Calculated properties

formula	symmetry	case	theory	volume per atom [A^3/atom]	measured
InGaS3	P61	-	r2SCAN+rVV10	23.3	-
La2NiP	P21/m	-	r2SCAN	23.7	-
rock-salt SnTe	Fm-3m	-	r2SCAN+rVV10	31.7	volume 31.55 Å³/atom (diffraction)
orthorhombic Mg2ZnO3	No. 63	-	HSE06	11.1	-
B2 YTl	-	spin-paired calculation	r2SCAN	27.0	YTl (Pm-3m): volume 26.39 Å³/atom (diffraction)
trigonal Zr6CO2	No. 162	-	r2SCAN+rVV10	16.1	-
DyCr(BO3)2	R-3	-	r2SCAN+U	10.2	-
monoclinic BiHg8Cd7O16	No. 12	-	HSE06	17.1	-
rhombohedral Zr4CuC2N	No. 166	-	r2SCAN	14.2	-
MgAu7	Fm-3m	-	r2SCAN+rVV10	17.2	-
YCo2In	Pmma	-	r2SCAN	18.2	-
tetragonal FeSn4	No. 123	spin-paired calculation	r2SCAN	22.7	-